| formula | space group | system | experiment | theory | remark | result |
|---|---|---|---|---|---|---|
| CuFe3Co | P2/m, No. 10 | - | - | AM05 | doubtful: it includes the strain energy of another functional's geometry | formation energy 0.12 eV per atom |
| Al2GaBN4 | I-42m, No. 121 | - | - | PBEsol | doubtful: two programs disagree under PBEsol | lattice thermal conductivity along the c axis at 300 K 67.11 W/(m K) |
| Pb2CdS3 | Immm, No. 71 | at the lattice parameters of MgPb2S3 | - | HSE06 | - | calculated smallest direct gap 1.714 eV |
| Se | P3121 | - | volume 27.10 Å³/atom (diffraction) | PET-OMAD-S+D3(BJ) (machine-learned potential) | doubtful: it relaxed to a cell whose proportions differ from the given one's by over 8% | volume 22.4 Å³ per atom |
| Cu2YLa | Amm2, No. 38 | - | - | r2SCAN | - | formation energy -0.18 eV per atom |
| MgPbSSe | R3m, No. 160 | - | - | PBEsol | - | elastic constant C13 45.91 GPa; elastic constant C33 103.4 GPa; elastic constant C44 41.35 GPa; Poisson's ratio (Hill average) 0.279; longitudinal speed of sound in a polycrystal 4.130 km/s; transverse speed of sound in a polycrystal 2.287 km/s |
| SnPb2Cd2S5 | R3m, No. 160 | - | - | PBEsol | doubtful | electron effective mass 0.19 electron masses |
| ordered YCo2Al0.5Ga1.5 | Amm2, No. 38 | - | - | PBEsol | - | volume 15.6 Å³ per atom |
| Au3In2Sb5 | R3m, No. 160 | at the lattice parameters of In2Ga3Sb5 | - | r2SCAN | - | mean distance to the nearest neighbour 2.705 Å; mean distance from the Au site to its 4 nearest neighbours 2.683 Å |
| ordered SrZn2In0.5Ga0.5Ge | Amm2, No. 38 | at the lattice parameters of Sr2Zn4AlGaGe2 | - | PBEsol | - | density of states within about 0.2 eV of the Fermi level 0.238 states/eV per atom |
| AgPdSc | I4mm, No. 107 | - | - | PET-OMat-S (machine-learned potential) | - | elastic constant C44 44.18 GPa; Poisson's ratio (Hill average) 0.356 |
| BiInMg | F-43m, No. 216 | - | - | PET-OMat-S (machine-learned potential) | - | formation energy -0.08 eV per atom |
| Cr5Mo3 | P4/mmm, No. 123 | - | - | PBEsol | - | volume 12.8 Å³ per atom |
| ordered CaAg4Zn0.5Hg0.5 | P-6m2, No. 187 | - | - | PBEsol | - | lowest optical phonon at the zone centre (negative if imaginary) 36.33 cm⁻¹ |
| Hf2WS5Te | P3m1, No. 156 | - | - | rVV10 | - | bulk modulus 44 GPa |
| Ga3Ni3RuFe2Mn3 | Imm2, No. 44 | - | - | HSE06 | doubtful | formation energy -0.25 eV per atom |
| Li3Zn | I4/mmm, No. 139 | - | - | OFR2 | doubtful: it includes the strain energy of another functional's geometry | formation energy -0.08 eV per atom |
| fluorite CdF2 | Fm-3m | - | bulk modulus 105.4 GPa (fluorite, 295 K, adiabatic, ultrasonic pulse) | LDA | - | bulk modulus 129 GPa |
| CaF2-type NiSi2 | - | under biaxial strain of -2.25% in the (110) plane | - | CHGNet 0.3.0 (machine-learned potential) | - | energy relative to the unstrained cell -1.152 meV/atom; mean in-plane stress, positive in tension -1.066 GPa |
| HgCa2NSb | P4/mmm, No. 123 | - | - | vdW-DF3-opt2 | - | formation energy -0.71 eV per atom |
| AuSn2 | R-3m | +0.75% shear strain between [11-20] and [0001] | - | SOGGA | - | density of states within about 0.2 eV of the Fermi level 0.494 states/eV per atom; mean Fermi velocity 9.593 10⁵ m/s; energy relative to the unstrained cell 0.080 meV/atom; shear stress 0.107 GPa |
| Ga6InP7 | R3m, No. 160 | external pressure of 2 GPa | - | r2SCAN | - | lowest optical phonon at the zone centre (negative if imaginary) 41.60 cm⁻¹; mean electronic relative permittivity 9.348; long-wavelength refractive index (mean over directions) 3.057 |
| B3N2P | I-4m2, No. 119 | +3% [100] uniaxial strain | - | PBEsol | - | lowest optical phonon at the zone centre (negative if imaginary) 343.0 cm⁻¹; mean lattice thermal conductivity at 300 K 145.4 W/(m K); lattice thermal conductivity across the c axis at 300 K 166.9 W/(m K); mean lattice thermal conductivity at 300 K with a single isotope of each element 158.3 W/(m K) |
| PtRhTa | P6_3/mmc, No. 194 | - | - | PBEsol | - | elastic constant C33 497.5 GPa; elastic constant C44 42.60 GPa; Poisson's ratio (Hill average) 0.381; longitudinal speed of sound in a polycrystal 4.628 km/s; transverse speed of sound in a polycrystal 2.028 km/s; elastic Debye temperature 273.4 K |